Fe2Co3Pd6Sn (P4/mmm, #123) | r2SCAN (remark: the magnetic order is undecided) | largest atomic moment 3.02 μB | magnetisation 0.85 T | size of the spin polarisation at Fermi level 48 % | lead of parallel spins over the best other order -1 meV per magnetic atom
CaNi2O2 (P-3m1) | r2SCAN | largest atomic moment 1.32 μB | magnetisation 0.00 T
Li2VF6 (P2/m) | r2SCAN+rVV10 (remark: the magnetic order is undecided) | largest atomic moment 0.78 μB | magnetisation 0.12 T | lead of parallel spins over the best other order 0.1 meV per magnetic atom
KCu3WS4 (P2, #3) | r2SCAN | largest atomic moment 0.81 μB | magnetisation 0.00 T | lead of parallel spins over the best other order -8 meV per magnetic atom
MnGe2O6 (P42/mnm, #136) | r2SCAN+U+rVV10 | largest atomic moment 2.59 μB | magnetisation 0.42 T | lead of parallel spins over the best other order 1 meV per magnetic atom
Gd8AgGa7O24 (P1, #1) | r2SCAN (remark: the magnetic order is undecided) | largest atomic moment 6.87 μB | magnetisation 0.00 T | lead of parallel spins over the best other order -1 meV per magnetic atom
MgV2O4 (I41/a, #88) | r2SCAN+U | largest atomic moment 1.50 μB | magnetisation 0.00 T | lead of parallel spins over the best other order -24 meV per magnetic atom [observed: MgV2O4 (tetragonally distorted spinel, I-4m2): ordered moment 0.47 μB (for V, neutron diffraction)]
Fe2Cr3O12 (R-3) | r2SCAN+U+rVV10 | largest atomic moment 3.97 μB | magnetisation 0.00 T | lead of parallel spins over the best other order -10.3 meV per magnetic atom
Ta2NbCo3Si3 (Amm2, #38) | r2SCAN | largest atomic moment 0.87 μB | magnetisation 0.00 T | size of the spin polarisation at Fermi level 0.00 % | lead of parallel spins over the best other order -15 meV per magnetic atom
KIrO4 (I41/a, #88) | r2SCAN | largest atomic moment 0.55 μB | magnetisation 0.00 T | lead of parallel spins over the best other order -8 meV per magnetic atom
Ba7BiCu4Ir4O24 (P-4, #81) | r2SCAN+U | largest atomic moment 1.08 μB | magnetisation 0.00 T | lead of parallel spins over the best other order -17 meV per magnetic atom
Yb2MgMnCo4Ni (Imma, #74) | r2SCAN | largest atomic moment 3.46 μB | magnetisation 0.86 T | size of the spin polarisation at Fermi level 72 % | lead of parallel spins over the best other order 35 meV per magnetic atom
Li31MnPO7Cl16 (P4mm, #99) | r2SCAN (remark: the magnetic order is undecided) | largest atomic moment 4.04 μB | magnetisation 0.07 T | lead of parallel spins over the best other order -1 meV per magnetic atom
NaSr2(O2)3 (P42/mnm, #136) | r2SCAN (remark: the magnetic order is undecided) | largest atomic moment 0.26 μB | magnetisation 0.09 T | size of the spin polarisation at Fermi level 99 % | lead of parallel spins over the best other order 0.0 meV per magnetic atom
CoNi8Cu6 (P-3m1, #164) | r2SCAN (remark: the magnetic order is undecided) | largest atomic moment 1.99 μB | magnetisation 0.55 T | size of the spin polarisation at Fermi level 64 % | lead of parallel spins over the best other order 0.0 meV per magnetic atom
Ba6Mg2MnHfMo2O18 (I4/mmm) | r2SCAN+U | largest atomic moment 2.61 μB | magnetisation 0.00 T | lead of parallel spins over the best other order -5 meV per magnetic atom